When alpha-Ti in P6_3/mmc, No. 194 is calculated with GGA-PBE, the cell volume per atom is 17.3 Å3/atom. In experiments on it, the volume is 17.66 Å³/atom (diffraction).

We ran GGA-PBE on LaGd3O6 in P3m1 and found that its cell volume per atom is 15.0 Å3/atom.

We ran vdW-DF on MgCdSSe in R3m (+2.4% uniaxial strain along [0001]) and found that its cell volume per atom is 28.1 Å3/atom.

When BAlSbAs in P1, No. 1 is calculated with GGA-PBEsol, the cell volume per atom is 20.5 Å3/atom.

When Ba2SrSi6N2O12 in P3 (at 6 GPa) is calculated with r²SCAN, the cell volume per atom is 12.6 Å3/atom.

When Hg6ZnSeTe6 in R3m is calculated with Stillinger-Weber (force field), the cell volume per atom is 31.9 Å3/atom.

We ran vdW-DF-cx on Sn3Ge5 in Pm, No. 6 (under an applied pressure of 2 GPa) and found that its cell volume per atom is 27.2 Å3/atom.

We ran PET-OMat-S (machine-learned potential) on Lu6AuCd in Pm-3, No. 200 and found that its cell volume per atom is 26.1 Å3/atom.

We ran PET-OMat-S (machine-learned potential) on Nb2CAs MAX phase (ε_biax = +2.4% in the (0001) plane) and found that its cell volume per atom is 15.0 Å3/atom.

When zinc-blende BP in F-43m, No. 216 is calculated with MS2, the cell volume per atom is 11.6 Å3/atom. In experiments on BP (F-43m), the volume is 11.68 Å³/atom (diffraction).

When TiGe in P6_3/mmc, No. 194 is calculated with r²SCAN, the cell volume per atom is 21.3 Å3/atom.

When WN in P6_3/mmc, No. 194 (ε_biax = -3% in the (0001) plane) is calculated with r²SCAN, the cell volume per atom is 9.7 Å3/atom. When unstrained WN (P-6m2) is measured, the volume is 10.23 Å³/atom (diffraction).

We ran r2SCAN+D3(BJ)-ATM on BaZnOS in Cmcm, No. 63 and found that its cell volume per atom is 19.3 Å3/atom. Experimentally, it has a volume of 19.47 Å³/atom (240 K, diffraction).

We ran GGA-PBEsol on L12 TiZn3 and found that its cell volume per atom is 14.4 Å3/atom. As measured, it has a volume of 15.20 Å³/atom (diffraction).

We ran SevenNet-l3i5 (machine-learned potential) on Ta3NbO10 in Amm2 (+1.6% biaxial strain in the (001) plane) and found that its cell volume per atom is 18.3 Å3/atom.

We ran GGA-PBEsol on Mn2Fe2Co10NiPd in I4/mmm, No. 139 and found that its cell volume per atom is 10.8 Å3/atom.

When SnGeO2Se2 in Cmmm, No. 65 is calculated with SevenNet-0 (machine-learned potential) (remark: doubtful: it relaxed to a cell whose proportions differ from the given one's by over 8%), the cell volume per atom is 18.1 Å3/atom.

When zinc-blende AlSb is calculated with RPBE+D4, the cell volume per atom is 28.7 Å3/atom. As measured, it has a volume of 28.86 Å³/atom (diffraction).

When La2Ge in P63/mmc is calculated with GGA-PBE, the cell volume per atom is 28.5 Å3/atom.

When TiMoS2Se2 in P3m1, No. 156 is calculated with GFN1-xTB (tight binding) (remark: doubtful: it relaxed to a cell whose proportions differ from the given one's by over 8%), the cell volume per atom is 18.6 Å3/atom.

We ran SevenNet-l3i5 (machine-learned potential) on Ru2NiAl3 in Cmmm (-1.5% biaxial strain in the (001) plane) and found that its cell volume per atom is 13.1 Å3/atom.

When RhCo in R-3m is calculated with MACE-MPA-0 (machine-learned potential) (remark: not the ground state), the cell volume per atom is 13.0 Å3/atom.

When HfGeSiN4 in Cm (+1.2% biaxial strain in the (001) plane) is calculated with PET-OMAD-S+D3(BJ) (machine-learned potential), the cell volume per atom is 10.6 Å3/atom.

We ran GGA-PBEsol on Y2Al5GaN8 in P4/mmm, No. 123 and found that its cell volume per atom is 10.4 Å3/atom.